DFT results

When La3Ni4Si4 [I4/mmm] is calculated with r²SCAN+rVV10, the theoretical bandgap is 0.00 eV. Experiment gives La3Ni4Si4 (Immm) a band gap of 0 eV (a metal, no gap).
We ran HSE06+D3 on Ga2SeS [R3m] and found that its theoretical bandgap is 1.91 eV.
We ran a fit to the RPA's screening (on r²SCAN's bands) on BBiO3 [No. 14] and found that its range-separation parameter μ is 1.33 Å⁻¹.
We ran DFT-r2SCAN on P2RhRu2 [No. 164] and found that its formation energy per atom is -0.67 eV per atom.